Ca-Cu-In compound CaCuIn2 [Cmcm, orthorhombic], lattice constants a < c < b
functional: DFT (r2SCAN)
lattice constant a: 4.423 Å
lattice constant b: 10.762 Å
lattice constant c: 7.437 Å
lab value: a = 4.442, b = 10.68, c = 7.449 Å (diffraction, on the paper's own axes)

bare Cu(111), reaction H2 → H* + H* (dissociative adsorption), 0.88 nm² cell
functional: r2SCAN+rVV10
remark: not checked against measurements
adsorption energy before reaction (negative if bound): -0.04 eV
reaction energy (from the separated reactants to the product): -0.35 eV
reaction energy (from the separated reactants to the product, at the best site found): -0.73 eV

polar orthorhombic Hf0.5Zr0.5O2 (space group Pca2_1) with 12.5% of the cations replaced by In and 12.5% by Nb, fully relaxed Hf12Zr12In4Nb4O64 supercell, one special quasi-random structure
functional: DFT (r2SCAN)
mean static permittivity (at fixed strain): 25.6
static permittivity along the long axis a (at fixed strain): 21.6
static permittivity along b (at fixed strain): 27.8
static permittivity along the polar axis c (at fixed strain): 27.3

adsorption system of CH3F on hydroxylated ZrO2(-111) (monoclinic phase), 4.5 bridging OH nm^-2, molecular adsorbate, areal density 0.75 nm⁻²
functional: RPBE-D3//r2SCAN+rVV10
remark: not checked against measurements
adsorption energy (negative if bound): -0.43 eV

Ti substituting for Si at the (113) twin boundary in C54 TiSi2, one antisite atom per 0.72 nm², with a the shortest axis and c the longest
functional: DFT (PBEsol)
remark: not checked against measurements; the fracture surfaces are metastable
Rice-Wang change in the work of separation per antisite atom (negative if embrittling) (antisite atom at its most stable site on either fracture surface): -0.18 eV

SiO2/Si(001) (model 3), regular Si-Si bond with added 2 H (charge 0; 0.6 Å into the Si from the interface; nearest its centre are Si at 1.4 Å, O at 1.5 Å and O at 1.6 Å) in a stack
functional: PBEsol on HSE06 geometries
remark: atoms' shifts narrowly missed their lab check; one small model of the interface; atoms move off their sites; a lower structure may be missing
initial-state O 1s binding-energy shift caused by the defect (one atom 4.1 Å from the defect's centre): -0.02 eV
initial-state O 1s binding-energy shift caused by the defect (one atom 4.2 Å from the defect's centre): 0.00 eV
initial-state Si 2p binding-energy shift caused by the defect (one atom 4.4 Å from the defect's centre, the lower in value of 2 sorts there): -0.08 eV
initial-state Si 2p binding-energy shift caused by the defect (one atom 4.4 Å from the defect's centre, the higher in value of 2 sorts there): 0.17 eV
initial-state O 1s binding-energy shift caused by the defect (one atom 4.6 Å from the defect's centre): 0.02 eV
initial-state Si 2p binding-energy shift caused by the defect (one atom 4.6 Å from the defect's centre): 0.07 eV

the aqueous oxidation of the Si-Si bond of Si(AsH2)(SiH3)(OH)-SiH3 (a cluster model of silicon with arsenic) by peracetic acid, 3 further explicit waters, etchant at 1 mol/L, multistep oxidation
functional: LC-ωPBE-D3(BJ)/SMD//B3LYP-D4
remark: this method missed its lab check; the change with temperature is unreliable
log10 of the Eyring rate per bond in s⁻¹ (80 °C, 1 mol/L of etchant): -4.2

gaseous Si(O)MeF, name: fluoro(methyl)oxosilicon
functional: ωB97M-V//ωB97X-D3(BJ)
change in the cation's energy on relaxing from the neutral's geometry: -0.52 eV

Al(NMe2)3 adsorbed on amorphous SiO2 with 4.1 OH per nm², coverage 0.69 per nm², reacted: AlC6H20N3 (with H2 from the surface, on O)
functional: r2SCAN+rVV10
remark: this method missed its lab check; one small patch, and a learned potential made the glass; counts from the monomer, though the vapour can be largely dimers; the surface is metastable, as it has a lower form; other products may be lower
reactive adsorption energy from the gas (negative if exothermic): -3.67 eV

perovskite cell of 8 CaTiO3 units with co-substitution of 6 Ca by La and 6 Ti by Al, one quasi-random cell, stress-free, space group Amm2, pseudocubic axes a ≤ b ≤ c, single domain at 0 K and fixed strain
functional: DFT (PBEsol)
remark: the same calculation in r2SCAN+rVV10 missed its lab check; r2SCAN+rVV10 overestimates undoped CaTiO3's permittivity
lowest principal static permittivity: 25.7
middle principal static permittivity: 39.1
highest principal static permittivity: 41.0

S segregated at the Σ7 (321)[-111] symmetric tilt grain boundary in fcc Rh, one segregated atom for every 0.81 nm² of boundary
functional: DFT (PBEsol)
remark: only its sign in r2SCAN was checked against measurements; a lower, rearranged form isn't counted
Rice-Wang change in the work of separation per solute atom (negative if embrittling) (solute at its most stable site on either fracture surface): -1.83 eV

one Sn atom on free-standing monolayer 1H-MoSe2 with one Mo vacancy, where it lands, in a periodic sheet of 80 atoms
functional: HSE06+rVV10 on r2SCAN+rVV10 geometries
highest filled level relative to the vacuum (on the atom's side): -5.39 eV
lowest empty level relative to the vacuum (on the atom's side): -4.61 eV

amorphous Cu50Ta50 with one Ta atom replaced by Ag, mean of the per-site values
functional: PBEsol on r2SCAN geometries
remark: not checked against measurements; a learned potential made the glass; only 2 sites gave a value; sites were chosen for an easy hop of the host's atom
binding energy to a neighbouring Ta vacancy (positive if they attract): 0.13 eV
barrier to hop into a neighbouring Ta vacancy: 0.29 eV

Co atom inserted into amorphous InGaZnO4, +3 charge state, Fermi level at the middle of the gap, averaged over supercells using the most stable site in each
functional: PBEsol on r2SCAN geometries
remark: not checked against measurements; a learned potential made the glass
solution energy (against bulk Co): -1.08 eV
solution energy (against a free Co atom): -6.90 eV

amorphous HfF4, ligand transfer F* + Al(CH3)3 → CH3* + AlF(CH3)2, which hands CH3 to a top Hf atom (originally bonded to 6 F), cell area 1.39 nm²
functional: r2SCAN+rVV10
remark: one site of one small amorphous model
C-Hf distance at the transition state (a bond that the reaction forms): 2.29 Å
Al-F distance at the transition state (a bond that the reaction forms): 1.81 Å
Al-C distance at the transition state (a bond that the reaction breaks): 2.40 Å
F-Hf distance at the transition state (a bond that the reaction breaks): 2.09 Å
lower bound on the transition state's imaginary frequency: 103 cm-1

otherwise clean Si(001)-2×1 at ε∥ = −1.5%, reaction GeH3* → GeH2* + H* (decomposition of an adsorbed fragment; the group's H moves to a surface Si atom that is three or more bonds from its site, and its Ge atom bonds to a surface Si atom that is bonded to its site) at the two atoms of one dimer (Si-GeH3 and Si-H), surface supercell of 2.29 nm²
functional: transition-state theory on RPBE//r2SCAN+rVV10
remark: r2SCAN+rVV10 missed its lab check on barriers; a bare dimer is flat rather than buckled in some state; a lower path may exist; its electronic state is in doubt; other bonds change too; the path was followed in a higher electronic state
log10 of the rate constant of crossing the barrier in s⁻¹ (400 °C): 5.8
log10 of the rate constant of crossing the barrier in s⁻¹ (600 °C): 7.3
log10 of the rate constant of crossing the barrier in s⁻¹ (800 °C): 8.2
log10 of the rate constant of crossing the barrier in s⁻¹ (1000 °C): 8.9